* cubic SnAuLu (F-43m): r2SCAN lattice constant a 6.610 Å, density 11.29 g/cm³, mean distance to the nearest neighbour 2.862 Å; vs expt.: a = 6.563 Å (MgAgAs type, X-ray powder diffraction)
* hexagonal CdTe (cadmium telluride) (P6_422), [0001] axis strained uniaxially by +2%: Stillinger-Weber (force field) energy relative to the unstrained cell 1.151 meV/atom, uniaxial stress, positive in tension 0.600 GPa
* BeZn3S4 (P3m1), -2% biaxial strain in the (11-20) plane: PBE0@PBE calculated smallest direct gap 4.674 eV
* MoVSe4 (P-6m2): LDA magnetic moment 0.10 μB per atom
* tetragonal TiSnPb2O6 (P4/mmm): PBE calculated smallest direct gap 1.838 eV
* Hf2ZrSiO8 (Pmm2): PBE density 7.687 g/cm³, mean distance to the nearest neighbour 1.985 Å, lattice constant a 3.476 Å, lattice constant b 3.507 Å, lattice constant c 10.71 Å, mean distance from the Si site to its 4 nearest neighbours 1.913 Å
* TiNi2Zn (Fm-3m): PET-OMat-S (machine-learned potential) volume 12.6 Å³ per atom
* Bi2Te2S, sheet: PET-OMat-S (machine-learned potential) formation energy -0.29 eV per atom
* orthorhombic ZrSi2O6 (C222): PBEsol volume 17.1 Å³ per atom
* rhombohedral SnSi7C8 (R3m): PBE electron effective mass 0.44 electron masses
* tetragonal Na4SnS4 (sodium tetrathiostannate) (P-42_1c): HSE06@PBE calculated band gap 3.04 eV; vs expt.: Na4SnS4 (tetragonal, second modification): band gap = 3.25 eV
* PbFe2O3 (P21/m): r2SCAN largest spin moment on one atom 3.580 μB
* hexagonal NbInC2 (P6_3mc): PBE electron effective mass 0.51 electron masses
* trigonal HfSi5C5Sn (P3m1), at a pressure of 15 GPa: PBEsol volume 11.9 Å³ per atom
* PbSe (lead selenide), nanosheet: PBE ionization energy 4.51 eV
* rutile tin dioxide, +1% (001) biaxial strain: rigid-ion Morse (force field) (remark: without LO-TO splitting) highest zone-center phonon 834 cm⁻¹; vs expt.: unstrained SnO2 (rutile, P42/mnm): highest zone-centre phonon = 782 cm⁻¹ (single crystal, B2g)
* orthorhombic RuW (Imma): LDA+SOC (remark: doubtful: it includes the strain energy of another functional's geometry) energy relative to the R-3m order -47.36 meV/atom
* hexagonal W3CsO9 (P6/mmm), [0001] axis strained uniaxially by +0.5%: PBEsol calculated band gap 0.00 eV
* monoclinic Mo4Te3S5 (Cm), (100)-plane biaxial strain: -1.5%, cell clamped out of plane: PET-OMat-S+D3(BJ) (machine-learned potential) energy relative to the unstrained cell 6.369 meV/atom, mean in-plane stress, positive in tension -3.547 GPa
* tetragonal Ti2PbBaO6 (P4/mmm), at a pressure of 10 GPa: PBEsol volume 11.7 Å³ per atom
* tetragonal SnSi11 (P-4m2), +3% (001) biaxial strain: r2SCAN volume 21.9 Å³ per atom
* ilmenite-type cadmium titanate: r2SCAN volume 11.8 Å³ per atom; vs expt.: volume = 11.85 Å³/atom (diffraction)
* cubic Co4NbTi (F-43m), -1.5% (110) biaxial strain: PBEsol density of states within about 0.2 eV of the Fermi level 1.478 states/eV per atom, energy relative to the unstrained cell 8.485 meV/atom, mean in-plane stress, positive in tension -7.494 GPa
* TaNbAl6 (P4/mmm): PBEsol density 5.791 g/cm³, mean distance to the nearest neighbour 2.801 Å, lattice constant a 3.968 Å, lattice constant c 7.934 Å, mean distance from the Al site to its 12 nearest neighbours 2.806 Å